First-principles data

Crystal	Symmetry	System	Functional	Remark	Result	measured
orthorhombic Ti3HfO8	Cmmm, #65	-	GGA-PBE	-	lattice parameter along the a axis 6.622 Å; b-axis length 6.666 Å; lattice parameter c 6.078 Å; mass density 5.572 g/cm³; average distance from each atom to its closest neighbor 1.976 Å	-
orthorhombic SnSiO4	Pmma, #51	at 3 GPa	r²SCAN	-	V/N 21.6 Å³/atom	-
BaSrSn6	Fm-3m	-	r²SCAN	-	V/N 29.5 Å³/atom	-
orthorhombic W3NbSi8	Cmmm, #65	+1% uniaxial strain along [010]	LDA	-	calculated bandgap 0.00 eV	-
orthorhombic B3P2As	Imm2, #44	-	GFN1-xTB (tight binding)	-	mh* (harmonic average over directions) 0.224 mₑ; Voigt–Reuss–Hill shear modulus 132.7 GPa; aggregate Young's modulus Y (VRH) 311.3 GPa; Voigt-Reuss-Hill Poisson ratio ν_VRH 0.173; hardness (Vickers, empirical estimate) 20.04 GPa	-
zinc-blende gallium arsenide	-	-2% uniaxial strain along [001]	Tersoff (force field)	-	V/N 22.4 Å³/atom	unstrained GaAs (F-43m): volume 22.59 Å³/atom (diffraction)
hexagonal AgCo	P-6m2, #187	-	LDA	-	lattice parameter along the a axis 2.641 Å; lattice parameter c 4.392 Å; mass density 10.44 g/cm³; average distance from each atom to its closest neighbor 2.641 Å; minimum first-shell coordination distance d_min of Co 2.641 Å; largest Co–ligand distance in the first coordination shell 2.674 Å	-
MnCo	Pm-3m	-	r²SCAN	-	density of states within about 0.2 eV of the Fermi energy 0.752 states/eV per atom; mean carrier speed at the Fermi energy 3.605 10⁵ m/s; spin polarisation in the vicinity of the Fermi level 83.95 %; maximum local spin moment 3.026 Bohr magnetons	-
tetragonal Hg2BaAs2	I4/mmm, #139	-	LAK	doubtful: it includes the strain energy of another functional's geometry	E_form -0.15 eV per atom	-
orthorhombic LiC	Immm, #71	+3% biaxial strain in the (010) plane, other dimensions held	GW (G0W0 from PBE)	-	calculated bandgap 5.44 eV	-
tetragonal Ni6GeSi	P4/mmm, #123	-3% biaxial strain in the (001) plane	GGA-PBE	-	lattice parameter along the a axis 3.435 Å; lattice parameter c 7.299 Å; mass density 8.731 g/cm³; average distance from each atom to its closest neighbor 2.429 Å; minimum first-shell coordination distance d_min of Ni 2.429 Å; largest Ni–ligand distance in the first coordination shell 2.541 Å	-
Sc2BiAlO6	P-6m2	-	SevenNet-0 (machine-learned potential)	-	wavenumber of the lowest-lying optical phonon at the Brillouin zone centre (negative if imaginary) -241.0 cm-1	-
orthorhombic SnFeHf	Pnma, #62	-	GGA-PBE	-	V/N 18.1 Å³/atom	-
HgZnSiSe4	I-4	-	GGA-PBE	doubtful	low-frequency dielectric constant 13.7	-
tetragonal Zn4Sc	I4/mmm, #139	-	GGA-PBEsol	-	E_form -0.21 eV per atom	-
2H-silver	-	+1% uniaxial strain along [0001]	GGA-PBE	-	density of states within about 0.2 eV of the Fermi energy 0.294 states/eV per atom; strain-induced change in total energy 0.639 meV per atom; uniaxial stress (tension positive) 1.113 GPa	-